At the hybrid DFT (HSE06) level, Sc2GeP in Cmcm shows a computed band gap of 0.0 eV.
At the hybrid DFT (HSE06) level, defect chalcopyrite ZnAl2Te4 shows a computed band gap of 2.5 eV.
At the DFT-PBEsol level, Sr4NiZn3 in Pmm2 shows a computed band gap of 0.0 eV.
At the hybrid DFT (HSE06) level, orthorhombic La2TiO5 shows a computed band gap of 5.2 eV.
According to DD-r2SCANH with spin-orbit coupling, double perovskite Sr2YTaO6 has a computed band gap of 6.5 eV. Experiment gives it an optical gap of 4.7 eV (at room temperature, from the onset of optical absorption).
According to hybrid DFT (HSE06), melilite-type Gd2Be2GeO7 has a computed band gap of 6.3 eV.
According to hybrid DFT (HSE06), ordered Ba0.9375Sr0.0625Cu2O2 in I-4m2 has a computed band gap of 2.6 eV.
According to GW (G0W0@r2SCAN), Ba2SiSe4 in P2_1/m (start: r²SCAN) has a computed band gap of 4.0 eV.
At the DFT (r2SCAN) level, ScHf2N3 in P6_3/mmc shows a computed band gap of 0.0 eV.
At the hybrid DFT (HSE06) level, Ca3PtN in Pnma shows a computed band gap of 0.0 eV.
According to hybrid DFT (HSE06), Na2ZrTeO6 in R-3 has a computed band gap of 4.6 eV.
At the r2SCAN+rVV10 level, AgIn8As7S32 in P1 shows a computed band gap of 0.5 eV.
According to hybrid DFT (HSE06), Rb4MgBr6 in R-3c has a computed band gap of 5.3 eV.
According to DFT (r2SCAN), Y2MnSi2 in C2/m has a computed band gap of 0.0 eV.
According to DFT (r2SCAN), Sc4TaN5 in C2/m has a computed band gap of 0.0 eV.
According to r2SCANh, Al16GeSi7Se8 in I-4 has a computed band gap of 1.9 eV.
According to r2SCAN+rVV10, Sr3Te4 in C2/m has a computed band gap of 1.1 eV.
According to r2SCANh, CaAl2As2 in R-3m has a computed band gap of 0.9 eV.
According to hybrid DFT (HSE06), CdSO3 in P2_1/c has a computed band gap of 4.9 eV.
According to DD-RSH-CAM, LiBeBO3 in P-1 has a computed band gap of 10.8 eV.
At the evGW0 level, MgInGaO4 in R3m shows a computed band gap of 4.5 eV.
According to DFT (r2SCAN), PrAgGe in P6_3mc (remark: 4f levels left out) has a computed band gap of 0.0 eV.
At the hybrid DFT (HSE06) level, Zn2InGaO5 in P6_3/mmc shows a computed band gap of 3.1 eV. Measurements on Zn2InGaO5 (P63/mmc) find a band gap of 3.16 eV (powder, diffuse reflectance).
At the hybrid DFT (HSE06) level, MgC2 in P4_2/mnm shows a computed band gap of 3.8 eV.
At the hybrid DFT (HSE06) level, Cs6CaTe4 in P63mc shows a computed band gap of 2.8 eV.
According to hybrid DFT (HSE06), pavonite (AgBi3S5) has a computed band gap of 1.1 eV. In experiments on it, the band gap is 0.6 eV (polycrystal, 295 K, diffuse reflectance absorption edge).
At the DFT (r2SCAN) level, In2GeTe in I-42d shows a computed band gap of 0.2 eV.
According to B3LYP, Ba7ScW8O32 in I-4 has a computed band gap of 1.8 eV.
At the GW (G0W0@r2SCAN) level, calcite-type InBO3 (start: r²SCAN) shows a computed band gap of 5.6 eV. In experiments on it, the band gap is 5.4 eV (powder).
According to r2SCAN+rVV10, HgRu15C64O64 in C2/m has a computed band gap of 2.3 eV.
According to an optimally tuned hybrid with spin-orbit coupling, HgIn4P4S in R3m has a computed band gap of 1.1 eV.
At the HSE06+D3 level, SrZn2P2 in P-3m1 shows a computed band gap of 1.4 eV. Experiment gives it a band gap of 1.7 eV (powder, diffuse reflectance).